First-principles data

## La₂AgP₂O (C2/m)
r2SCAN results
high-frequency edge of the phonon DOS: 450 cm⁻¹
average phonon frequency: 192 cm⁻¹
ΘD from the first moment of the phonon DOS: 368 K
widest gap in the phonon density of states: 25 cm⁻¹
zero-point energy (ZPE): 35.7 meV/atom
isochoric specific heat capacity (298 K): 0.295 kJ/(kg K)

## KCd4As3 (R-3m)
r2SCAN+rVV10 results
remark: may be too low, without LO-TO splitting
high-frequency edge of the phonon DOS: 208 cm⁻¹

## PdSeO₃ (P2₁/m)
r2SCAN+rVV10 results
high-frequency edge of the phonon DOS: 807 cm⁻¹
highest zone-centre LO frequency: 807 cm⁻¹
average phonon frequency: 369 cm⁻¹
ΘD from the first moment of the phonon DOS: 707 K
widest gap in the phonon density of states: 60 cm⁻¹
zero-point energy (ZPE): 68.5 meV/atom

## rock-salt ZrN (Fm-3m)
r2SCAN results
high-frequency edge of the phonon DOS: 508 cm⁻¹
average phonon frequency: 328 cm⁻¹
ΘD from the first moment of the phonon DOS: 629 K
widest gap in the phonon density of states: 205 cm⁻¹
zero-point energy (ZPE): 60.9 meV/atom
isochoric specific heat capacity (298 K): 0.377 kJ/(kg K)
experimental value: Debye temperature = 515 K (calorimetric, heat capacity)

## BaMgF₄ (Cmc2₁)
r2SCAN results
high-frequency edge of the phonon DOS: 569 cm⁻¹
highest zone-centre LO frequency: 569 cm⁻¹
average phonon frequency: 252 cm⁻¹
ΘD from the first moment of the phonon DOS: 484 K
widest gap in the phonon density of states: 11 cm⁻¹
zero-point energy (ZPE): 46.9 meV/atom
experimental value: Debye temperature = 367.4 K (orthorhombic, 293 K, from elastic constants, Hill average of measured single-crystal constants, ultrasonic pulse)

## ZnP₂ (Pna2₁)
r2SCAN results
high-frequency edge of the phonon DOS: 476 cm⁻¹
average phonon frequency: 265 cm⁻¹
ΘD from the first moment of the phonon DOS: 509 K
widest gap in the phonon density of states: 54 cm⁻¹
zero-point energy (ZPE): 49.4 meV/atom
isochoric specific heat capacity (298 K): 0.502 kJ/(kg K)
experimental value: ZnP2 (α, P41212): Debye temperature = 465 K

## Rb2CoF6 (Fm-3m)
r2SCAN+U results
high-frequency edge of the phonon DOS: 675 cm⁻¹
highest zone-centre LO frequency: 675 cm⁻¹
average phonon frequency: 264 cm⁻¹
ΘD from the first moment of the phonon DOS: 507 K
widest gap in the phonon density of states: 114 cm⁻¹
zero-point energy (ZPE): 49.2 meV/atom

## PrIr2B2 (Fddd)
r2SCAN results
high-frequency edge of the phonon DOS: 800 cm⁻¹
average phonon frequency: 283 cm⁻¹
ΘD from the first moment of the phonon DOS: 543 K
widest gap in the phonon density of states: 118 cm⁻¹
zero-point energy (ZPE): 52.7 meV/atom
isochoric specific heat capacity (298 K): 0.188 kJ/(kg K)